Calculated properties

Q: What does HSE06, on r2SCAN+rVV10's cells give for Y6NiI10 (space group P-1)?
A: The rate of change of the HSE06 band gap with pressure is -107.0 meV per GPa and the band-gap deformation potential ∂Eg/∂ln V calculated with HSE06 is 2.33 eV.

Q: What does r2SCAN+U give for RbBaCrO4 (space group Ama2)?
A: The volume per atom is 19 Å³/atom.

Task: estimate the DFT (r2SCAN) result for Mg2SnO4 (space group Pnma).
Answer: ρ 4.71 g/cm^3, E_hull (compound itself excluded from the hull) 166 meV per atom and atomisation energy per atom 4.92 eV per atom
Experimentally, Mg2SnO4 (Fd-3m) has a density of 4.74 g/cm³.

Task: estimate the DFT (r2SCAN) result for K5Co2S6 (space group C2/m).
Answer: ρ 2.23 g/cm^3, E_hull (compound itself excluded from the hull) 36 meV per atom and atomisation energy per atom 3.39 eV per atom

Task: estimate the PBE force theorem, Monte Carlo result for Sr2CrOsO6 (space group I4/m) (transition: Curie).
Answer: TC from force-theorem Jij 680 K
Experiment gives Sr2CrOsO6 (R-3) a Curie temperature of 725 K (roughly, by SQUID magnetometry, on a polycrystal).

Q: What does r2SCAN+rVV10 give for Ti5Se4S2Cl8 (space group P-1)?
A: The magnetic moment per atom is 0.0 μ_B/atom.

Q: What does PBE0 give for BeAl2O4 (space group P63mc)?
A: The theoretical band gap is 9.4 eV.
In the lab, BeAl2O4 (Pnma) shows a band gap of 9.0 eV (approximate value).

Q: What does DFT (r2SCAN) give for AgPdF3 (space group I4/mcm)?
A: The volume per atom is 14 Å³/atom.